First-principles data

We ran PET-MAD-S 1.6 (machine-learned potential) on Mo (molybdenum) and found that its average volume per atom is 16 Å³ per atom. When it is measured, the volume is 15.57 Å³/atom (diffraction).
When Sn$_{2}$BeMgP$_{2}$As$_{2}$ in No. 1 is calculated with LAK, the average volume per atom is 24 Å³ per atom.
When Rh$_{2}$MoMg in No. 123 is calculated with DFT (LDA), the average volume per atom is 14 Å³ per atom.
When AlGaNP in P1 (+2.25% uniaxial strain along [100]) is calculated with DFT (r2SCAN), the average volume per atom is 15 Å³ per atom.
When Cs2CaS2 in Ibam is calculated with PET-OMAD-S (machine-learned potential), the average volume per atom is 36 Å³ per atom.
When ordered Al$_{1.5}$Ga$_{0.5}$O$_{3}$ in No. 7 (+2% uniaxial strain along [010]) is calculated with DFT-PBEsol, the average volume per atom is 9 Å³ per atom.
We ran DFT (LDA) on Al$_{2}$GaP$_{3}$ in No. 156 (+2% uniaxial strain along [0001]) and found that its average volume per atom is 20 Å³ per atom.
When GaCuPdBa in No. 160 (-3% biaxial strain in the (0001) plane) is calculated with rev-vdW-DF2, the average volume per atom is 23 Å³ per atom.
We ran hybrid DFT (HSE06) on Al$_{2}$Ga$_{3}$BAs$_{6}$ in No. 156 (-0.8% biaxial strain in the (0001) plane) and found that its average volume per atom is 21 Å³ per atom.
When TlCdAsSe in No. 160 is calculated with TPSS, the average volume per atom is 31 Å³ per atom.
When Hg4S3Te in P-4m2 is calculated with PET-OMat-S (machine-learned potential), the average volume per atom is 29 Å³ per atom.
We ran DFT-PBEsol on alpha-PbO2-type germanium dioxide (+1.5% biaxial strain in the (001) plane) and found that its average volume per atom is 9 Å³ per atom. As measured, unstrained GeO2 (P42/mnm) has a volume of 9.26 Å³/atom (diffraction).